formula, space group, system, method, remark, result, measured
PrPd2Sb2 (praseodymium palladium antimonide), No. 139, -, MACE-MPA-0 (machine-learned potential), without LO-TO splitting, highest-frequency Γ mode without LO–TO splitting 192 cm-1, -
In2SbF, P-6m2, at 4 GPa, LDA+SOC, doubtful, DOS near EF (about ±0.2 eV) 0.475 states/eV per atom, -
Nb2Ti2CN3, Cmmm, "-2.25% uniaxial strain along [001], other dimensions held", GGA-PBEsol, -, DOS near EF (about ±0.2 eV) 0.387 states/eV per atom; energy relative to the unstrained structure 9.052 meV/atom; applied uniaxial stress (σ > 0 for tension) -12.54 GPa, -
WTiMo2Se8, Pm, -, rev-vdW-DF2, -, DOS near EF (about ±0.4 eV) 0.423 states/eV per atom, -
Ti2PbCaO5Se, No. 38, -, GGA-PBE, -, formation enthalpy -2.4 eV/atom, -
BiSb3Te6, Cm, -, MACE-MPA-0+D3(BJ) (machine-learned potential), -, volume 32 Å^3/atom, -
Y3CoGa10, Pmmm, -, GGA-PBE, -, net magnetization 0.0 μB per atom, -
CuCrO2 (copper chromium oxide), No. 12, uniaxially strained by +2.4% along [001], GGA-PBEsol, -, cell parameter a 4.900 Å; lattice parameter b 2.937 Å; lattice parameter c 6.098 Å; density 5.832 g/cm^3; average nearest-neighbor distance 1.887 Å; shortest O–X distance (X in the first shell) 1.859 Å, -
NaCd3, Pm-3m, -, LDA (VWN), doubtful, average electron speed at the Fermi level 11.49 10⁵ m/s, -
Ca2TiMnO6 (calcium titanium manganese oxide), No. 123, -, GGA-PBEsol, -, formation enthalpy -2.8 eV/atom, -
K6TiCr2F18, P321, -, PBE+U, -, formation enthalpy -3.2 eV/atom, -
LiTl2CrF6, Fm-3m, -, r²SCAN, -, net magnetization 0.3 μB per atom, -
PbGe (lead germanide), No. 216, -, GGA-PBEsol, without LO-TO splitting, highest-frequency Γ mode without LO–TO splitting 179 cm-1, -
Zr2TiPdSi4 (zirconium titanium palladium silicide), No. 6, (001) plane strained biaxially by -3.6%, GGA-PBE, -, cell parameter a 4.897 Å; lattice parameter b 3.592 Å; lattice parameter c 7.463 Å; density 5.681 g/cm^3; average nearest-neighbor distance 2.471 Å; shortest Zr–X distance (X in the first shell) 2.611 Å, -
InB4As5, No. 160, -, LAK, doubtful, DOS near EF (about ±0.2 eV) 0.193 states/eV per atom, -
Li2ZnCdP2 (lithium zinc cadmium phosphide), No. 115, "uniaxial strain ∥ [100]: +2%, transverse dimensions constant", GGA-PBE, -, average nearest-neighbor distance 2.557 Å; shortest Zn–X distance (X in the first shell) 2.512 Å; largest Zn–ligand distance in the first coordination shell 2.547 Å, -
Mg2PCl, R3m, -, PBE+D3, doubtful: the gap is so narrow that the bands may be inverted, directional harmonic mean hole mass ⟨1/mh*⟩⁻¹ 0.348 mₑ, -
CdZnHf2O6 (cadmium zinc hafnium oxide), No. 146, -, MACE-MPA-0 (machine-learned potential), -, G_Hill 35.10 GPa; Young's modulus (Voigt–Reuss–Hill average) 97.26 GPa; single-crystal elastic constant C11 259.1 GPa; single-crystal elastic constant C12 136.0 GPa; single-crystal elastic constant C13 80.16 GPa; single-crystal elastic constant C33 194.3 GPa, -
Nb3ZrO8, Cmmm, +2.4% biaxial strain in the (010) plane, r²SCAN, -, "energy relative to the unstrained structure 19.55 meV/atom; average in-plane normal stress (+ tensile, − compressive) 12.24 GPa", -
intermetallic InBi, No. 129, (001) plane strained biaxially by +0.5%, PET-OMAD-S (machine-learned potential), -, volume 29 Å^3/atom, unstrained InBi (P4/nmm): volume 29.88 Å³/atom (diffraction)
Li2TiMoO6 (lithium titanium molybdenum oxide), No. 148, same cell size and shape as Li2HfMoO6, LDA, -, average nearest-neighbor distance 1.951 Å; mean distance d_avg of the 6 nearest atoms from the Ti site 1.973 Å, -
Sc2AlN3 (scandium aluminum nitride), No. 15, (100) plane strained biaxially by +1.5%, GGA-PBEsol, -, volume 11 Å^3/atom, -
HfVN2, P4/mmm, -3.6% uniaxial strain along [100], MACE-MPA-0 (machine-learned potential), not the ground state, volume 10 Å^3/atom, -
Mo3WSTe7, No. 6, -, r2SCAN+D3(BJ), -, volume 25 Å^3/atom, -
elpasolite NaCs2SbCl6, -, -, GGA-PBEsol, -, directional harmonic mean hole mass ⟨1/mh*⟩⁻¹ 2.060 mₑ; G_Hill 10.78 GPa; Young's modulus (Voigt–Reuss–Hill average) 27.58 GPa; single-crystal elastic constant C11 43.31 GPa; single-crystal elastic constant C12 9.50 GPa, -
MgCd4Se5 (magnesium cadmium selenide), No. 119, -, GGA-PBEsol, -, formation enthalpy -0.7 eV/atom, -
Al2InBP4, No. 160, same cell size and shape as InAl2BAs4, GGA-PBEsol, -, calculated minimum direct band gap 0.206 eV, -
NbTiMo2Si8, Pm, -, GGA-PBEsol, -, volume 14 Å^3/atom, -
Hf8Mo4CN3, P-3m1, -, r2SCAN+D3(BJ)-ATM+SOC, -, DOS near EF (about ±0.4 eV) 0.796 states/eV per atom, -
ZrAlCN, No. 123, "(001) in-plane biaxial strain of +1.5%, no out-of-plane cell relaxation", GGA-PBEsol, -, lowest q = 0 optical phonon frequency ν_opt (minus sign if imaginary) 97.21 cm-1, -
CaLaTi2O6, Fm-3m, -, GGA-PBE, -, volume 12 Å^3/atom, -
Mg2Zn5O7 (magnesium zinc oxide), No. 160, (10-10) plane strained biaxially by +0.5%, r²SCAN, -, volume 12 Å^3/atom, -